DFT results

formula; space group; case; functional; remark; enthalpy of formation [eV/atom]; experiment
Ba2PbTe3; P-3m1; -; rVV10; doubtful: it includes the strain energy of another functional's geometry; -1.3; -
Lu4CTe3; Cmmm, #65; -; BLYP; doubtful: it includes the strain energy of another functional's geometry; -1.0; -
CdSbO2Cl; C2/m, #12; -; r²SCAN; -; -1.3; -
ZnMg2S2Se; C2, #5; -; r²SCAN; -; -1.3; -
TiTa2Mo5; I4/mmm; -; HSE; doubtful: it includes the strain energy of another functional's geometry; -0.1; -
Zr3S4SeTe; P3m1, #156; -; PET-MAD-S 1.6 (machine-learned potential); doubtful: it includes the strain energy of another functional's geometry; -1.7; -
Zn2PbS3; P-3m1, #164; -; HSE; doubtful: it includes the strain energy of another functional's geometry; -0.5; -
ordered FeSn0.8Si0.2; P4/mmm, #123; -; rev-vdW-DF2; doubtful: it includes the strain energy of another functional's geometry; 0.2; -
Rb3O4F; I4/mmm, #139; -; WC; doubtful: it includes the strain energy of another functional's geometry; -1.4; -
C12H12Cl4N2Pd; P-1, #2; -; PET-OMat-S+D3(BJ) (machine-learned potential); -; -0.3; -
GaSb; P2/m, #10; -; RPA@r²SCAN; doubtful: it includes the strain energy of another functional's geometry; 0.2; GaSb (F-43m): formation enthalpy -41.9 kJ/mol
MnCu2Ga; Fm-3m, #225; I4/mmm starting geometry; rSCAN; doubtful: it includes the strain energy of another functional's geometry; -0.1; -
SnCdSeTe; P21/m, #11; -; PET-MAD-S 1.6 (machine-learned potential); doubtful: it includes the strain energy of another functional's geometry; -0.4; -
ZnB2GeO6; R-3; -; MACE-MPA-0 (machine-learned potential); -; -2.1; -
SnCl3Br; Pmn21, #31; -; rev-vdW-DF2; -; -1.0; -
half-Heusler HfPtPb; -; -; AM05; -; -0.6; -
BaMg2Cu3; P4/mmm; -; AM05; doubtful: it includes the strain energy of another functional's geometry; 0.1; -
Hf5AlC2; P-6m2, #187; -; vdW-DF2; -; -0.6; -
Ir2CoNiAl4; P4/mmm; -; MACE-MPA-0 (machine-learned potential); -; -0.8; -
MnTe3; P21/m; -; rev-vdW-DF2; -; 0.0; -
Cd5SnS5Se; Cm, #8; -; r²SCAN; -; -0.7; -
LaPtSn; F-43m, #216; -; GGA-PBEsol; -; -0.9; -
WV2C; Cmcm, #63; -; WC; doubtful: it includes the strain energy of another functional's geometry; -0.3; -
CaLu2O4; Fd-3m; -; DFT-LDA; -; -3.7; -